{"formula": "AlH3", "sg": "R-3c", "case": "-2.25% biaxial strain in the (10-10) plane", "xc": "r2SCAN", "calculated smallest direct gap [eV]": 3.532, "measured": "unstrained AlH3 (R-3c): optical gap 3.72 eV (powder, UV-vis diffuse reflectance absorption edge)"}
{"formula": "GeSnSSe", "sg": "R3m", "xc": "SevenNet-l3i5 (machine-learned potential)", "G_VRH [GPa]": 13.77, "polycrystalline Young's modulus (Hill) [GPa]": 36.19, "c11 [GPa]": 69.25, "c12 [GPa]": 28.06, "c13 [GPa]": 27.65, "c33 [GPa]": 27.82}
{"formula": "thallium arsenic selenide", "sg": "R3m", "xc": "r2SCAN", "calculated smallest direct gap [eV]": 0.997, "measured": "band gap 1.3 eV"}
{"formula": "Mg₅Zn₂O₇", "sg": "C2/m", "xc": "MACE-MPA-0+D3(BJ) (machine-learned potential)", "E_f [eV atom⁻¹]": -2.55}
{"formula": "WHfO4", "sg": "P-421m", "xc": "PBE", "D(E) averaged from about 0.4 eV below to about 0.4 eV above E_F [states/eV per atom]": 0.373}
{"formula": "NaLaSn₂O₆", "sg": "Pmm2", "xc": "PBE+D3(BJ)", "electron effective mass [m₀]": 0.24}
{"formula": "Pb₃AsPO₈", "sg": "R3m", "case": "at a pressure of 8 GPa", "xc": "LDA", "cell length a [angstrom]": 5.341, "cell parameter along the c axis [angstrom]": 19.75, "mass density [g/cm^3]": 8.736, "average nearest-neighbor distance ⟨d_NN⟩ [angstrom]": 1.796, "shortest O–X distance (X in the first shell) [angstrom]": 1.534, "maximum distance from O to its first-shell neighbors [angstrom]": 1.690}
{"formula": "ZrCrN₂", "sg": "P4/mmm", "xc": "PBEsol", "D(E) averaged from about 0.2 eV below to about 0.2 eV above E_F [states/eV per atom]": 0.374, "Fermi-surface average of v_F [10⁵ m/s]": 5.443, "electron spin polarization in an energy window around E_F [%]": 30.05, "maximum site-projected spin moment [μ_B]": 2.510}
{"formula": "vacancy-ordered double perovskite rubidium hexabromostannate(IV)", "sg": "Fm3̄m", "case": "+1.5% equibiaxial strain in (110)", "xc": "PBEsol", "volume per atom [A^3/atom]": 34.0}
{"formula": "CsCl-type CaTl", "sg": "Pm3̄m", "xc": "LDA", "volume per atom [A^3/atom]": 26.9, "measured": "volume 28.47 Å³/atom (diffraction)"}
{"formula": "L12 Ni₃Ge", "xc": "PBEsol", "Fermi-surface average of v_F [10⁵ m/s]": 1.626}
{"formula": "MgSiAs₂O₈", "sg": "Amm2", "case": "uniaxial [010] strain of +2%", "xc": "PET-MAD-S 1.6 (machine-learned potential)", "volume per atom [A^3/atom]": 11.3}
{"formula": "Ga₃AlAs₂Bi₂", "sg": "Pm", "case": "-2% equibiaxial strain in (001)", "xc": "PBE", "volume per atom [A^3/atom]": 27.6}
{"formula": "Sn₇C", "sg": "P3m1", "xc": "LDA", "remark": "doubtful: it includes the strain energy of another functional's geometry", "E_f [eV atom⁻¹]": 0.51}
{"formula": "MgFeO2", "sg": "P4/mmm", "xc": "PBEsol", "magnetic moment [μ_B/atom]": 0.76}
{"formula": "W₅Mo₂", "sg": "Fmmm", "case": "-1.5% equibiaxial strain in (001)", "xc": "PBE", "cell length a [angstrom]": 3.131, "b [angstrom]": 4.426, "cell parameter along the c axis [angstrom]": 31.89, "mass density [g/cm^3]": 16.70, "average nearest-neighbor distance ⟨d_NN⟩ [angstrom]": 2.711, "shortest Mo–X distance (X in the first shell) [angstrom]": 2.711}